compound  symmetry  functional  remark  result  measured
In2NP  P3m1  optB88-vdW  without LO-TO splitting  ω_max(Γ) 464 cm⁻¹  -
rock salt CV  -  GGA-PBEsol  -  volume per atom 8.7 Å³ per atom  volume 9.14 Å³/atom (diffraction)